RbAuO2 (Cmcm), +2.4% biaxial strain in the (001) plane by PBEsol → volume 22 Å³ per atom [measured: unstrained RbAuO2 (Cmcm): volume 20.89 Å³/atom (diffraction)]